Calculated properties

Task: estimate the DFT-r2SCAN result for AlPrH$_{6}$(11-20) surface (space group #166) (6.3 Å thick layer) (remark: doubtful: it includes the strain energy of another functional's geometry).
Answer: surface energy 0.46 J/m2

Q: What does DFT-HSE06 give for Ni$_{2}$Pt$_{4}$CoFe(100) surface (space group #139) (5.7 Å thick layer)?
A: The work function is 4.82 eV.

Task: estimate the HSEsol result for the (100) surface of YbCuAs2 (space group P4/nmm) (9.7 Å film).
Answer: calculated band gap 0.00 eV

Q: What does rev-vdW-DF2 give for Ga$_{2}$InTe$_{3}$ (space group #12)?
A: The energy of formation is -0.30 eV/atom.

Task: estimate the DFT-HSE06 result for Sc$_{5}$SiSe$_{4}$(100) surface (space group #87) (4.3 Å thick layer) (remark: doubtful).
Answer: work function 3.16 eV

Task: estimate the r2SCAN+rVV10 result for the point defect Sc$_\text{Ta}$ in Ta$_{2}$N (space group #162) (1/18 substitution).
Answer: density of states within about 0.4 eV of the Fermi level 0.285 states/eV per atom

Task: estimate the r2SCAN+rVV10 result for the (100) surface of YNi2Al2 (space group I4/mmm) (5.9 Å film).
Answer: surface energy 1.82 J/m2

Q: What does DFT-r2SCAN give for the point defect N$_\text{C}$ (next to 3 Hf and 3 Ta) in TaHf$_{5}$C$_{2}$ (space group #156) (5.56% N doping)?
A: The lattice constant a is 3.203 Å, the lattice constant c is 15.57 Å, the mean distance from the doped site to its 6 nearest neighbours is 2.243 Å and the change in volume per atom is -0.123 %.

Task: estimate the DFT-HSE06 result for fergusonite TaGdO$_{4}$(110) surface (space group #15) (14.4 Å thick layer).
Answer: largest spin moment on one atom 6.843 μB

Q: What does HSE03 give for a (110) film of AgCu3 (about 8 Å thick ({100} on the underlying cubic axes), with Pt for the outermost Ag) (remark: doubtful)?
A: The density of states within about 0.2 eV of the Fermi level is 0.211 states/eV per atom.

Task: estimate the DFT-HSE06 result for Ga3P2As (space group C2/m).
Answer: calculated smallest direct gap 1.662 eV

Q: What does BEEF-vdW give for PtSbSe (space group #31)?
A: The density of states within about 0.2 eV of the Fermi level is 0.501 states/eV per atom.

Q: What does DFT-r2SCAN give for Ni$_{2}$TiZrGe$_{2}$(11-20) surface (space group #160) (6.0 Å thick layer)?
A: The work function is 4.10 eV.

As measured, undoped SrHfO3 (cubic perovskite, Pm-3m) has a band gap of 6.1 eV.
Q: What does DFT-r2SCAN give for Na substituting for Sr (4-fold site) in SrHfO3 (space group Cmcm) (25% Na)?
A: The calculated widest gap near the Fermi level is 4.621 eV and the calculated gap between filled and empty levels is 0.000 eV.

When CuCeGe (P63/mmc) is measured, the ordered moment is 1.11 μB (for Ce, 1.5 K, neutron powder diffraction).
Q: What does HISS give for CuCeGe (space group #194)?
A: The density of states within about 0.4 eV of the Fermi level is 0.170 states/eV per atom, the spin polarisation near the Fermi level is 30.09 % and the largest spin moment on one atom is 1.001 μB.

Q: What does DFT-PBEsol give for H substituting for N in Hf2ZrCN2 (space group C2/m) (1 in 10)?
A: The substitution energy is 2.96 eV.